compound; space group; case; observed; method; remark; result
rock-salt TiN; Fm-3m; (001) surface, 8.4 Å film; -; DFT (PBEsol); -; "mean nearest-neighbour distance 2.025 Å; film thickness measured between the outermost atomic centers 6.394 Å; minimum nearest-neighbour distance 1.952 Å"
PbCdSeTe; R3m, no. 160; (11-20) surface, 8.7 Å slab; -; LAK; -; E_vac − E_CBM 3.25 eV
CrI2Cl; -; two-dimensional (2D) nanosheet; -; revPBE; doubtful: it includes the strain energy of another functional's geometry; ΔE_mix vs. isostructural 2D CrCl3 and 2D CrI3 15.85 meV per atom
BiI3; P-31m, no. 162; two-dimensional (2D) nanosheet, 2L; -; PBE+D3(BJ); -; cleavage energy 0.20 J/m²
ScAlO3; R3c, no. 161; (11-20) surface, 5.1 Å slab; -; DFT (PBE); -; "mean nearest-neighbour distance 1.877 Å; film thickness measured between the outermost atomic centers 4.264 Å; minimum nearest-neighbour distance 1.788 Å"
TiMoN; I4_1md, no. 109; (110) surface, 7.4 Å slab; -; DFT-LDA; doubtful: it includes the strain energy of another functional's geometry; surface energy σ 3.15 J/m²
Hf2Au; I4/mmm; (001) surface, 17.6 Å film; -; DFT (PBE); -; "mean nearest-neighbour distance 2.963 Å; film thickness measured between the outermost atomic centers 15.35 Å; minimum nearest-neighbour distance 2.949 Å"
HfGeSi4N8; Pm, no. 6; -; -; DFT (PBE); -; calculated E_gap 2.90 eV
WSiC2; P6_3mc, no. 186; B(C) (4-fold site), 1 out of 16; -; r2SCAN meta-GGA; -; near-Fermi-level density of states (DOS, window half-width ≈ 0.4 eV) 0.347 states/eV per atom
Ag5Pb2O6; P-31m, no. 162; -; -; r2SCAN meta-GGA; -; near-Fermi-level density of states (DOS, window half-width ≈ 0.4 eV) 0.099 states/eV per atom
Na2BaSi4; Ima2, no. 46; Ca(Na) (13-fold site), 1 out of 8; -; DFT (PBE); -; "calculated max. energy gap near EF 0.585 eV; calculated energy gap between occupied and unoccupied states 0.000 eV"
SrCuP; P6_3/mmc, no. 194; Si(P), 1 out of 8; -; DFT (PBE); -; near-Fermi-level density of states (DOS, window half-width ≈ 0.4 eV) 0.160 states/eV per atom
Al5GaTe3Se3; -; two-dimensional (2D) nanosheet; -; rSCAN; doubtful: it includes the strain energy of another functional's geometry; formation energy -0.64 eV/atom
TaNbC2; P4/mmm, no. 123; (110) surface, 6.7 Å slab; -; DFT (PBE); -; near-Fermi-level density of states (DOS, window half-width ≈ 0.2 eV) 0.380 states/eV per atom
HfSnSi2O8; Cmm2, no. 35; -; -; SevenNet-l3i5 (machine-learned potential); -; mean atomic volume 10.2 Å³ per atom
Ir3Rh; I4/mmm, no. 139; Rh(Ir)[0] (site 1 of 2), Rh-rich environment, 32 atoms per supercell; -; PET-MAD-S 1.6 (machine-learned potential); -; E_f -0.07 eV
TaNbN2; P-6m2, no. 187; (11-20) surface, 8.8 Å slab; -; DFT-LDA; -; E_vac − EF 4.49 eV
Na2Te; Fm-3m, no. 225; -; -; DFT-LDA; -; calculated E_gap 1.84 eV
FeSe; P4/nmm, no. 129; two-dimensional (2D) nanosheet, 2L; FeSe (P4/nmm): work function = 5.05 eV (on the (001) face, by laser photoemission, on a cleaved crystal); r2SCAN meta-GGA; doubtful; E_vac − EF 4.50 eV
TaC; -; (001) surface slab, ~9 Å thick; -; DFT (PBE); -; E_vac − EF 3.28 eV
TaMoSe4; Cm; sheet, 4 layers; -; DFT-LDA; -; near-Fermi-level density of states (DOS, window half-width ≈ 0.2 eV) 0.569 states/eV per atom
zinc-blende AlN; -; (110) surface, 9.3 Å slab; AlN (P63mc): ionisation energy = 9.5 eV (air-exposed epitaxial film, unchanged after sputter and anneal, synchrotron ARUPS); HSE06@PBE; -; ionization potential (IP) 6.58 eV
CuGaS2; Pmn2_1, no. 31; (100) surface, 7.5 Å slab; -; PET-MAD-S 1.6 (machine-learned potential); -; surface energy σ 0.40 J/m²
SnGe2O6; C2/c, no. 15; vanadium-on-tin substitution, 1 out of 4; -; DFT (PBEsol); -; substitution energy -1.70 eV
Fe2CoNi; P4/mmm, no. 123; -; -; DFT-LDA; doubtful: the cell is unstable against strain in DFT; "c11 231.9 GPa; c12 276.8 GPa; c13 214.0 GPa; c33 267.9 GPa; c44 130.5 GPa"
Au2In4Ag3Sn; Amm2, no. 38; -; -; DFT (PBE); doubtful; near-Fermi-level density of states (DOS, window half-width ≈ 0.4 eV) 0.366 states/eV per atom
CaSrF4; R-3m, no. 166; (11-20) surface, 5.9 Å slab; -; PBE+D3(BJ); -; surface energy σ 0.87 J/m²
HfSnS4; I4_1/a, no. 88; (110) surface, 8.8 Å slab; -; WC; -; E_vac − E_CBM 4.98 eV
Ti2PtPdSi2; Pmn21; (100) surface, 5.7 Å film; -; r2SCAN meta-GGA; -; surface energy σ 2.37 J/m²
InS; P6_3/mmc, no. 194; two-dimensional (2D) nanosheet, 4L; bulk InS (β, orthorhombic): smallest direct gap = 2.58 eV; PBE0@PBE; -; calculated lowest direct bandgap 2.425 eV
cuprite (Cu2O); -; Mg(Cu), Mg doping level: 25%; -; DFT (PBE); doubtful; "net μ_spin per cell 0.149 μB; maximum local spin moment 0.011 μB"
YScAl2O6; R3; -; -; DFT (PBEsol); doubtful: it includes the strain energy of another functional's geometry; formation energy -3.23 eV/atom